{"formula": "Cu2CdSiS4", "sg": "Pmn21", "case": "at 10 GPa", "experiment": "Cu2CdSiS4 (Pmn21) at ambient pressure: volume 19.24 Å³/atom (diffraction)", "xc": "r2SCAN meta-GGA", "volume [Å³ per atom]": 17.3}